[MACE-MPA-0 (machine-learned potential)] CsMn₂P₂ in #139: energy of formation = -0.54 eV per atom
[DFT-r2SCAN] Ga₃AlN₂P₂ in #156 (remark: doubtful: it includes the strain energy of another functional's geometry): energy of formation = -0.42 eV per atom
[DFT (LDA)] HfMoS₃Te in #156: energy of formation = -0.98 eV per atom
[DFT-PBE] TiAl in #63: energy of formation = -0.36 eV per atom [experimental value: TiAl (P4/mmm): formation enthalpy = -72.81 kJ/mol]
[DFT (LDA)] InGaNSb in #156 (remark: doubtful: it includes the strain energy of another functional's geometry): energy of formation = 0.05 eV per atom
[DFT-r2SCAN] MgHgZn2Te4 in P-4m2: energy of formation = -0.58 eV per atom
[MACE-MPA-0 (machine-learned potential)] InAl₄Sb₅ in #160: energy of formation = -0.15 eV per atom
[PET-OMat-S (machine-learned potential)] WMoTe₄ in #164 (remark: doubtful: it includes the strain energy of another functional's geometry): energy of formation = -0.17 eV per atom
[PET-OMat-S (machine-learned potential)] PtTe in #166: energy of formation = -0.36 eV per atom
[PET-MAD-S 1.6 (machine-learned potential)] Sc3Ga2AlN6 in P3m1: energy of formation = -1.39 eV per atom
[WC] HfZr₂Ti₃N₆ in #8 (remark: doubtful: it includes the strain energy of another functional's geometry): energy of formation = -1.89 eV per atom
[DFT-PBE] In₂Te₂S, two-dimensional (2D) nanosheet: energy of formation = -0.26 eV per atom